Compound & Space group & Case & experimental value & Theory & Remark & Result \\
\hline
tetragonal yttrium oxyfluoride & P4/nmm & - & - & PBEsol, at the ground state's structure & - & estimated depth of the Ce³⁺ 5d level below the conduction band edge 0.77 eV \\
calcium gallate & P2₁/c & - & volume = 13.29 Å³/atom (diffraction) & r2SCAN & - & volume 13 A^3/atom \\
Cs3InO3 & C2/m & - & - & an optimally tuned hybrid (PBE-based, with a spin-orbit correction) & - & calculated E_g,dir − E_g,fund (OT hybrid functional) 0.02 eV \\
Hf₂PbO₅ & Pmmn & - & - & r2SCAN & - & volume 13 A^3/atom \\
TiCd & P4/nmm & - & - & r2SCAN & - & magnetization M 0.0 μ_B/atom \\
RhAcSr & Pnma & (301) facet & - & r2SCAN & - & surface energy γ 0.6 J/m2 \\
CaLaGaTiO6 & Pc & - & - & r2SCAN+U & - & ρ_calc 5.65 g/cc; energy above the convex hull of competing phases 0 meV/atom \\
ordered Bi₂Te₁.₅Se₁.₅ & Cm & (100) facet & - & r2SCAN+rVV10 & from the mean of two unlike faces & EA (semi-local DFT) 4.78 eV; semilocal IP 5.13 eV \\
Lu₄N₂S₃ & C2/m & - & - & r2SCAN & - & ρ_calc 7.73 g/cc; energy above the convex hull of competing phases 15 meV/atom; atomization energy per atom 6.17 eV atom⁻¹ \\
ZnCd₂Te₂Se & Cmc2₁ & F in an interstitial position & - & r2SCAN+rVV10 & may include the filling of a band & F binding energy (one added atom) 1.98 eV \\
MgY₄S₂ & Cmcm & - & - & r2SCAN+rVV10 & - & calculated band gap E_g 0.0 eV \\
Mn₁₂Lu₂P₇ & P6̄ & - & - & r2SCAN & - & formation energy per atom -0.8 eV atom⁻¹ \\
Ru₃Hf₅ & P4/mmm & (001) facet & - & r2SCAN & - & surface energy γ 2.0 J/m2 \\
Ti₇GeO₁₆ & P1 & - & - & r2SCANh & - & calculated E_g^dir 3.67 eV; calculated band-gap energy (incl. SOC) 3.67 eV; ρ_calc 4.37 g/cc; energy above the convex hull of competing phases 20 meV/atom \\
Mn2Al5 & P63/mmc & - & - & r2SCAN & - & volume 15 A^3/atom \\
Ni₃CuO₆ & P1̄ & (21̄1) facet & - & r2SCAN & - & surface energy γ 0.9 J/m2 \\
Bi2Si3O9 & P63/m & - & - & a fit to the RPA's screening (on r2SCAN's bands) & - & inverse screening radius 1.33 Å⁻¹ \\
Co3O2(BO3) & Pbam & - & - & r2SCAN+U & - & bulk modulus 189 GPa \\
antiperovskite AuCa₃N & - & (100) facet & - & r2SCAN+rVV10 & - & surface energy γ 0.8 J/m2 \\
Sc2Ir12Ge7 & P-6 & - & - & r2SCAN & - & volume 16 A^3/atom \\
orthorhombic strontium stannate & Pnma & - & - & PBEsol & - & formation energy per atom -2.3 eV atom⁻¹ \\
Ti₃HfBa₄O₁₂ & I4mm & (211) facet & - & r2SCAN+rVV10 & - & surface energy γ 1.3 J/m2 \\
PbZn₁₅Ge₁₆As₈P₂₄ & P1 & (112̄) facet & - & r2SCAN & may be polar & surface energy γ 0.8 J/m2 \\
CoZrSi₃ & Cmmm & - & - & r2SCAN & - & volume 15 A^3/atom \\
Y₆C₂N & C2/m & (401̄) facet & - & r2SCAN & - & surface energy γ 1.0 J/m2 \\
ScSeS & C2/m & - & - & G0W0 from r2SCAN & - & calculated fundamental band gap from G₀W₀ 2.01 eV \\
TcScGe₂ & Immm & - & - & r2SCAN & - & ρ_calc 7.22 g/cc; energy above the convex hull of competing phases -8 meV/atom; atomization energy per atom 5.12 eV atom⁻¹; D(E_F) 0.33 per eV per atom \\
AlPmSi & I4₁md & - & - & r2SCAN & - & ρ_calc 5.18 g/cc; energy above the convex hull of competing phases -89 meV/atom; D(E_F) 0.06 per eV per atom \\
SnPdF₆ & R3̄ & - & - & r2SCAN+rVV10 & - & maximum local magnetic moment 1.46 Bohr magnetons; volume magnetization μ_0M 0.00 T; energy gain of the FM state over the most stable alternative spin configuration -4 meV per magnetic atom \\
Li2CdSiO4 & Pnma & - & - & r2SCAN & - & ρ_calc 4.11 g/cc; energy above the convex hull of competing phases -26 meV/atom; atomization energy per atom 4.92 eV atom⁻¹ \\
V₅Ca₃O₁₂ & R3̄c & (010) facet & - & r2SCAN+U & - & E_ads(H) on an anion -0.25 eV \\
IrBa₂O₆ & Fm3̄m & - & - & r2SCAN & - & formation energy per atom -1.7 eV atom⁻¹ \\